crystal & symmetry & case & functional & remark & result & expt. \\
\hline
ScCuOTe & Pmm2 & +1% biaxial strain in the (001) plane & DFT (PBEsol) & - & lowest optical phonon at the zone centre (negative if imaginary) 59.89 cm⁻¹ & - \\
Pb$_2$TiTaO$_6$ & P4/mmm & - & MACE-MPA-0 (machine-learned potential) & - & lowest optical phonon at the zone centre (negative if imaginary) -36.24 cm⁻¹ & - \\
V$_4$CrN$_5$ & I4/m & - & SevenNet-l3i5 (machine-learned potential) & - & lowest optical phonon at the zone centre (negative if imaginary) -88.87 cm⁻¹ & - \\
In$_3$GaS$_6$ & R3 & - & MACE-MPA-0 (machine-learned potential) & - & lowest optical phonon at the zone centre (negative if imaginary) 57.56 cm⁻¹ & - \\
MgZnO2 & R-3m & - & PBE+D3 & doubtful & lowest optical phonon at the zone centre (negative if imaginary) 178.7 cm⁻¹ & - \\
β-quartz germanium(IV) oxide & P6$_2$22 & - & r2SCAN+D3(BJ) & - & lowest optical phonon at the zone centre (negative if imaginary) -117.5 cm⁻¹; mean electronic relative permittivity 2.602; long-wavelength refractive index (mean over directions) 1.613; birefringence (extraordinary less ordinary index) 0.011 & GeO2 (P42/mnm): electronic permittivity 4.4 (along c); GeO2 (hexagonal, P3121): size of the birefringence 0.04; GeO2 (quartz, P3121): refractive index 1.735 \\
rosiaite-type lead metaantimonate & - & at 3 GPa & DFT (PBE) & - & lowest optical phonon at the zone centre (negative if imaginary) 80.73 cm⁻¹; mean electronic relative permittivity 4.483; long-wavelength refractive index (mean over directions) 2.117; birefringence (extraordinary less ordinary index) -0.055 & PbSb2O6 (P-31m) at ambient pressure: refractive index 2.092 (at 589 nm, in the basal plane, immersion in Cargille liquids) \\
lanthanum hexaboride & Pm$\bar{3}$m & - & r2SCAN meta-GGA & - & lowest optical phonon at the zone centre (negative if imaginary) 191.1 cm⁻¹ & - \\
A15 Mo$_3$Os & - & -2.4% isotropic strain within the (001) plane & DFT (PBEsol) & - & lowest optical phonon at the zone centre (negative if imaginary) 88.27 cm⁻¹ & - \\
SrCd$_3$F$_8$ & Pm$\bar{3}$m & - & DFT (PBEsol) & - & lowest optical phonon at the zone centre (negative if imaginary) 50.61 cm⁻¹; mean electronic relative permittivity 2.706; long-wavelength refractive index (mean over directions) 1.645; birefringence (extraordinary less ordinary index) 0.000 & - \\
HfZrN$_2$ & P4/mmm & -2% isotropic strain within the (001) plane & PET-MAD-S 1.6 (machine-learned potential) & - & lowest optical phonon at the zone centre (negative if imaginary) 132.9 cm⁻¹ & - \\
Al4P2AsSb & P-42m & -3.6% uniaxial strain along [110], other dimensions held & DFT (PBE) & - & lowest optical phonon at the zone centre (negative if imaginary) 81.40 cm⁻¹ & - \\